AuSr$_{2}$ (I4/mcm) by r2SCAN -> phonon-limited basal-plane resistivity at 300 K 30.59 micro-ohm cm, phonon resistivity ρ$_{ph}$ parallel to c at T = 300 K 26.72 micro-ohm cm, e-ph coupling constant 0.311, electron mean free path λ (300 K) 7.595 nm
Cd$_{2}$MgCl$_{6}$ (C2/m) by RS-DDH -> theoretical smallest direct gap 6.713 eV
Ba2TlNbO6 (Fm-3m) by HSE06 -> ΔE$_{f}$ -2.46 eV/atom
Ti$_{2}$HfMg$_{3}$N$_{6}$ (C2/m) by r2SCAN -> ΔE$_{f}$ -1.58 eV/atom
Ga$_{4}$SiO$_{8}$ (C2/m) by PBEsol -> maximum zone-centre phonon frequency ω$_{max}$ of the modelled cell 840.6 cm^-1
Cd3GeI8 (R-3m) by LDA (remark: doubtful: it includes the strain energy of another functional's geometry) -> ΔE$_{f}$ -0.81 eV/atom
ordered CaSi$_{1.5}$Ge$_{0.5}$O$_{5}$ (P-1) by PBEsol -> G$_{Hill}$ 68.44 GPa, E$_{Hill}$ 178.9 GPa, maximum zone-centre phonon frequency ω$_{max}$ of the modelled cell 978.4 cm^-1, alloy formation enthalpy from the C2/c parent compounds CaGe$_{2}$O$_{5}$ and CaSi$_{2}$O$_{5}$ -12.79 meV atom⁻¹, Hill-averaged Poisson ratio 0.307, longitudinal sound speed in the polycrystalline material 7.899 km s⁻¹
zinc-blende indium monophosphide, -2.25% biaxial strain in the (110) plane by r2SCAN -> density ρ 4.842 g/cm³, ⟨d$_{NN}$⟩ 2.523 Å, shortest bond length from P to its first coordination sphere 2.523 Å, distance from phosphorus to the furthest atom in its first coordination sphere 2.544 Å, lattice strain perpendicular to the (110) planes 1.664 % [measured: unstrained InP (zincblende, F-43m): density = 4.78 g/cm³]
Ca2Si (Fm-3m) by M05 -> theoretical smallest direct gap 1.742 eV [measured: Ca2Si (Pnma): band gap = 0.9 eV (298 K, from conductivity slope or optical absorption edge, not stated which)]
ScRbTe$_{2}$ (P-3m1) by LDA -> Debye temperature from elastic constants 208.7 K
cubic boron monophosphide by WC -> V/N 11.8 Å3/atom [measured: volume = 11.77 Å³/atom (diffraction)]
Pb$_{2}$MgS$_{2}$Se (I4/mmm) by r2SCAN -> V/N 24.9 Å3/atom
MAX-phase AlTi$_{2}$N, +2% uniaxial strain along [1-100], other dimensions held by MACE-MPA-0 (machine-learned potential) -> lowest Γ-point phonon frequency excluding acoustic modes (imaginary reported as negative) 98.10 cm^-1
half-Heusler niobium iron antimonide by HSE06 -> theoretical VBM–CBM gap 1.26 eV [measured: band gap = 0.41 eV (room-temperature FTIR reflectance)]
ordered Cd$_{0.25}$Zn$_{0.75}$Te (P-4m2), +0.8% biaxial strain in the (001) plane by PBEsol+U -> theoretical smallest direct gap 1.183 eV
Ta2O5 (C2/m) by r2SCAN -> compression modulus 69 GPa
Heusler Co$_{2}$MnSi (Fm-3m), -0.5% biaxial strain in the (001) plane by PBEsol+SOC -> density of states N(E) averaged over approximately E$_{F}$ ± 0.2 eV 0.302 states/eV per atom, maximum local spin moment 2.939 Bohr magnetons, max. abs. orbital moment on a single atom 0.027 Bohr magnetons [measured: unstrained Co2MnSi (L21, Fm-3m): ordered moment = 3.6 μB (for Mn)]
In$_{2}$WTi$_{5}$ (I4/mmm) by LDA (VWN) -> density of states N(E) averaged over approximately E$_{F}$ ± 0.2 eV 1.186 states/eV per atom
AlGa$_{2}$Mn$_{3}$ (Cmmm), +1.5% shear strain between [010] and [001] by mBEEF -> theoretical VBM–CBM gap 0.00 eV
rock-salt MgSe (Fm-3m), +1.5% biaxial strain in the (110) plane by PBEsol -> ε$_{s}$ 19.3
RuTa$_{3}$ (Immm) by PBEsol -> e-ph coupling constant 0.368, electron mean free path λ (300 K) 10.21 nm
PdB$_{3}$ (P-6m2) by LDA -> theoretical VBM–CBM gap 0.00 eV
Ir$_{3}$CoSb$_{4}$S$_{4}$ (R3) by r²SCAN+rVV10 -> V/N 18.0 Å3/atom
ordered Mg$_{0.25}$Hg$_{0.75}$O (P-43m) by HSE06 -> lowest Γ-point phonon frequency excluding acoustic modes (imaginary reported as negative) 37.17 cm^-1
W$_{2}$Nb$_{2}$CN$_{3}$ (Pm) by PBEsol -> density of states N(E) averaged over approximately E$_{F}$ ± 0.2 eV 0.253 states/eV per atom, G$_{Hill}$ 243.0 GPa, E$_{Hill}$ 597.9 GPa, Hill-averaged Poisson ratio 0.230, longitudinal sound speed in the polycrystalline material 7.566 km s⁻¹, transverse elastic wave velocity in the polycrystal 4.479 km s⁻¹
AgNi$_{5}$ (P4/mmm) by EAM (force field) -> G$_{Hill}$ 52.90 GPa, E$_{Hill}$ 140.0 GPa, elastic stiffness constant C$_{11}$ 227.8 GPa, elastic stiffness constant C$_{12}$ 61.11 GPa, elastic stiffness constant C$_{13}$ 111.7 GPa, elastic stiffness constant C$_{33}$ 166.1 GPa
HfAuCuIn (F-43m), on the lattice of HfPdCuIn by r²SCAN+rVV10 -> density of states N(E) averaged over approximately E$_{F}$ ± 0.2 eV 0.298 states/eV per atom, average v$_{F}$ 7.790 10⁵ m/s
CdLiFrTeSe (C222$_{1}$) by PBEsol+SOC -> theoretical smallest direct gap 1.128 eV
GaIr$_{2}$Mo (P4/mmm) by HSE06 -> density of states N(E) averaged over approximately E$_{F}$ ± 0.2 eV 0.255 states/eV per atom, average v$_{F}$ 8.114 10⁵ m/s
Mn$_{2}$TiS$_{6}$ (P-3m1) by LDA (remark: doubtful: it includes the strain energy of another functional's geometry) -> ΔE$_{f}$ -0.85 eV/atom
L12 SnPt$_{3}$ by HISS (remark: without LO-TO splitting) -> highest optical phonon frequency at Γ 181 cm^-1
MgHe$_{2}$TiF$_{6}$ (Fm-3m) by PBEsol -> V/N 11.5 Å3/atom